Ca₆Mg₂N in Fm3̄m by GGA-PBEsol -> N(E) within ~0.2 eV of EF 0.859 states/eV per atom, shear modulus (VRH average) 14.23 GPa, Hill-averaged Young's modulus 36.61 GPa, single-crystal elastic constant C11 37.91 GPa, single-crystal elastic constant C12 23.96 GPa, single-crystal elastic constant C44 22.84 GPa
InAlPAs in P4̄m2 by DSH -> calculated lowest direct bandgap 2.072 eV
PtTe in R3̄m, -1.2% strain applied along the [11̄00] axis by rVV10 (remark: without LO-TO splitting) -> highest Γ-point phonon frequency 162 1/cm; vs expt.: PtTe (R-3m): highest zone-centre phonon 185.1 cm⁻¹ (film, Raman)
hexagonal vanadium disilicide, (112̄0)-plane biaxial strain: -1% by r²SCAN -> V/N 12.3 Å³ per atom; vs expt.: unstrained VSi2 (P6422): volume 12.82 Å³/atom (diffraction)
Y3Ru2Au in P4/mmm by GGA-PBEsol -> electron-phonon resistivity at 300 K 11.0 uOhm cm
ordered Ga₀.₂₅Al₀.₇₅N in P4̄3m, (001)-plane biaxial strain: -0.75% by PET-MAD-S 1.6 (machine-learned potential) -> average κL at 300 K 122.5 W m-1 K-1, κph(300 K) perpendicular to the c axis 121.5 W m-1 K-1, lattice thermal conductivity parallel to c (300 K) 124.5 W m-1 K-1, mean κ_lat of the monoisotopic crystal at T = 300 K 129.1 W m-1 K-1
Sc₄As₃Se in Cmmm by HISS+SOC -> calculated band gap Eg 0.00 eV
Ca₅MgS₆ in C2/m by M06 -> calculated band gap Eg 4.49 eV
CuNiCrS4 in I222 by rVV10 -> ΔEf -0.53 eV/atom
Cd₃HgZn₂Te₆ in Cm, (100)-plane biaxial strain: +2% by HSE06 -> calculated lowest direct bandgap 1.208 eV, E(ε) − E(0) 3.865 meV atom⁻¹, average in-plane stress (σxx + σyy)/2 (tensile > 0) 0.921 GPa
Cd₃In₂GaP₃Se₃ in Cm, (010)-plane biaxial strain: +0.8% by GGA-PBEsol -> E(ε) − E(0) 1.142 meV atom⁻¹, average in-plane stress (σxx + σyy)/2 (tensile > 0) 0.891 GPa
smithsonite (zinc carbonate) by LDA -> V/N 8.9 Å³ per atom; vs expt.: volume 9.39 Å³/atom (diffraction)
ZrSi₂O₆ in P3̄1m by r²SCAN -> ΔEf -3.16 eV/atom
cadmium sulfide (CdS) in R3m by SG4 -> lowest optical phonon frequency at Γ (imaginary shown as negative) 36.72 1/cm
SrCd₃C₄N₈ in R3̄m by mBJ -> me* 0.71 m₀
ZrIrSb in F-43m by LDA -> calculated lowest direct bandgap 1.934 eV; vs expt.: smallest direct gap 1.9 eV (powder, diffuse reflectance)